When Cd (P63/mmc) is measured, the band gap is 0 eV (a metal, no gap).
Q: What does optPBE-vdW give for hcp cadmium metal?
A: The theoretical bandgap is 0.00 eV.